Simulation summary

compound & symmetry & case & method & remark & result & measured \\
\hline
Mo$_2$SSe$_3$ & - & atomically thin sheet, -1.6% biaxial strain in its plane & GLLB-SC & - & mean electron effective mass 0.61 m_e & - \\
ZrPtS2Se2 & C2/m & - & vdW-DF-C09 & - & formation energy -0.98 eV/atom & - \\
YCo$_5$ & P6/mmm, #191 & - & PET-OMat-S (machine-learned potential) & - & volume 13.7 Å³/atom & volume 14.06 Å³/atom (diffraction) \\
KTlAl2F8 & Cmmm & +1% biaxial strain in the (001) plane & HSE06@PBE & - & calculated band gap 6.37 eV & - \\
WMoSe$_2$Te$_2$ & P-6m2, #187 & -2.4% biaxial strain in the (0001) plane & rev-vdW-DF2 & doubtful & energy relative to the unstrained cell 16.17 meV/atom & - \\
BiCoO3 & R3c & -1% biaxial strain in the (0001) plane & MACE-MPA-0 (machine-learned potential) & - & volume 12.3 Å³/atom & - \\
CrPC & R-3m & at 3 GPa & rev-vdW-DF2 & - & lattice constant a 2.621 Å; lattice constant c 31.86 Å; density 4.992 g/cm³; mean distance to the nearest neighbour 2.055 Å; shortest distance from C to its first shell of neighbours 1.575 Å; longest distance from C to its first shell of neighbours 1.575 Å & - \\
bismuth antimonate & I4$_1$/a, #88 & at 7.5 GPa & GGA-PBE & - & calculated band gap 2.26 eV & - \\